Calculated properties

compound; space group; theory; remark; result; observed
CdNiBr4; R-3m, No. 166; r²SCAN+rVV10; the magnetic order is undecided; "largest atomic magnetic moment 1.55 Bohr magnetons; μ0M 0.15 T; energy change from FM to the most stable non-FM ordering 0.0 meV per magnetic atom"; -
KFeSeS; C2/m, No. 12; DFT (r2SCAN); -; "largest atomic magnetic moment 3.25 Bohr magnetons; μ0M 0.00 T; energy change from FM to the most stable non-FM ordering -517 meV per magnetic atom"; -
KTlZr2Te4; R-3m, No. 166; DFT (r2SCAN); the magnetic order is undecided; "largest atomic magnetic moment 0.49 Bohr magnetons; μ0M 0.07 T; magnitude of the spin polarization at the Fermi level 20 %; energy change from FM to the most stable non-FM ordering 1 meV per magnetic atom"; -
UNpCo2; P2_13, No. 198; DFT (r2SCAN); -; "largest atomic magnetic moment 2.28 Bohr magnetons; μ0M 0.00 T; magnitude of the spin polarization at the Fermi level 0.0 %; energy change from FM to the most stable non-FM ordering -16 meV per magnetic atom"; -
rhombohedral FeF3; R-3c; r²SCAN+U; -; "largest atomic magnetic moment 4.08 Bohr magnetons; μ0M 0.00 T; energy change from FM to the most stable non-FM ordering -135 meV per magnetic atom"; ordered moment = 4.45 μB (rhombohedral, for Fe, neutron diffraction), saturation magnetisation = 0.004 T (300 K)
Ac2MgAuO6; C2/m; DFT (r2SCAN); -; "largest atomic magnetic moment 0.32 Bohr magnetons; μ0M 0.00 T; energy change from FM to the most stable non-FM ordering -2.6 meV per magnetic atom"; -
FeRu3; P6_3/mmc, No. 194; DFT (r2SCAN); the magnetic order is undecided; "largest atomic magnetic moment 2.59 Bohr magnetons; μ0M 0.22 T; magnitude of the spin polarization at the Fermi level 16 %; energy change from FM to the most stable non-FM ordering 2 meV per magnetic atom"; -
monoclinic FeGe; -; DFT (r2SCAN); -; "largest atomic magnetic moment 2.55 Bohr magnetons; μ0M 0.93 T; magnitude of the spin polarization at the Fermi level 23 %; energy change from FM to the most stable non-FM ordering 29 meV per magnetic atom"; "ordered moment = 0.98 μB (monoclinic (CoGe type), for Fe, 20 K, 2a site, average over incommensurate modulation); FeGe (P213): net moment = 0.5 μB/atom (on a bulk sample)"
Cu2BeF6; Pnma, No. 62; DFT (PBEsol); -; "largest atomic magnetic moment 0.61 Bohr magnetons; μ0M 0.00 T; energy change from FM to the most stable non-FM ordering -108 meV per magnetic atom"; -
LaRhBi; F-43m, No. 216; DFT (r2SCAN); the magnetic order is undecided; "largest atomic magnetic moment 0.15 Bohr magnetons; μ0M 0.05 T; magnitude of the spin polarization at the Fermi level 25 %; energy change from FM to the most stable non-FM ordering 0.8 meV per magnetic atom"; -
YbRh6P4; P-6m2, No. 187; DFT (r2SCAN); the magnetic order is undecided; "largest atomic magnetic moment 0.28 Bohr magnetons; μ0M 0.02 T; magnitude of the spin polarization at the Fermi level 34 %; energy change from FM to the most stable non-FM ordering 2 meV per magnetic atom"; -
RbFeSe2; P42/mmc; r²SCAN+rVV10; -; "largest atomic magnetic moment 3.46 Bohr magnetons; μ0M 0.00 T; energy change from FM to the most stable non-FM ordering -426.4 meV per magnetic atom"; RbFeSe2 (C2/c): ordered moment = 2.66 μB (powder, for Fe, neutron diffraction)